DFT results

R-phase BiFeO<sub>3</sub> by r²SCAN+D4 → ΔE<sub>f</sub> -1.53 eV per atom
Ag2MoO4 [Fd-3m] by rev-vdW-DF2 → ΔE<sub>f</sub> -1.24 eV per atom [measured: formation enthalpy = -840.6 kJ/mol (298.15 K)]
orthorhombic PtSi by r2SCAN → ΔE<sub>f</sub> -0.69 eV per atom [measured: formation enthalpy = -120 kJ/mol (298.15 K)]
monoclinic WCl<sub>4</sub> [C2/m, #12] by PBEsol → ΔE<sub>f</sub> -0.93 eV per atom [measured: formation enthalpy = -443.5 kJ/mol]
alpha-Zn<sub>2</sub>SiO<sub>4</sub> by r²SCAN+rVV10 → ΔE<sub>f</sub> -2.29 eV per atom [measured: formation enthalpy = -1636.5 kJ/mol (willemite, 298 K)]
zinc-blende GaSb by HSE06+D3 → ΔE<sub>f</sub> -0.19 eV per atom [measured: formation enthalpy = -41.8 kJ/mol (298 K)]
double perovskite Ba<sub>2</sub>YbTaO<sub>6</sub> by revPBE+D3 → ΔE<sub>f</sub> -3.02 eV per atom
Heusler Co2TiAl [Fm-3m] by vdW-DF2 → ΔE<sub>f</sub> -0.63 eV per atom [measured: formation enthalpy = -220 kJ/mol (powder, 298 K, high-temperature direct synthesis calorimetry)]
layered perovskite Sr<sub>2</sub>Nb<sub>2</sub>O<sub>7</sub> [Cmc2<sub>1</sub>, #36] by PBEsol → ΔE<sub>f</sub> -3.01 eV per atom
RbOs2O6 [Fd-3m] by LDA → ΔE<sub>f</sub> -1.53 eV per atom
orthorhombic Cs<sub>2</sub>ZnSn<sub>3</sub>Se<sub>8</sub> [P2<sub>1</sub>2<sub>1</sub>2<sub>1</sub>, #19] by r²SCANh → ΔE<sub>f</sub> -0.83 eV per atom
SrCd2Sb2 [P-3m1] by revPBE+D3 → ΔE<sub>f</sub> -0.46 eV per atom
brownmillerite-type Ca<sub>2</sub>Fe<sub>2</sub>O<sub>5</sub> by r²SCAN0 → ΔE<sub>f</sub> -2.62 eV per atom [measured: formation enthalpy = -2140 kJ/mol (298 K, thermochemical tables)]
Ti2InC [P63/mmc] by vdW-DF2 → ΔE<sub>f</sub> -0.54 eV per atom
Mg3Sb2 [P-3m1] by HSEsol → ΔE<sub>f</sub> -0.49 eV per atom [measured: formation enthalpy = -300 kJ/mol (hexagonal, 298 K)]
thortveitite-type Mn<sub>2</sub>P<sub>2</sub>O<sub>7</sub> by r²SCAN+D4 → ΔE<sub>f</sub> -2.39 eV per atom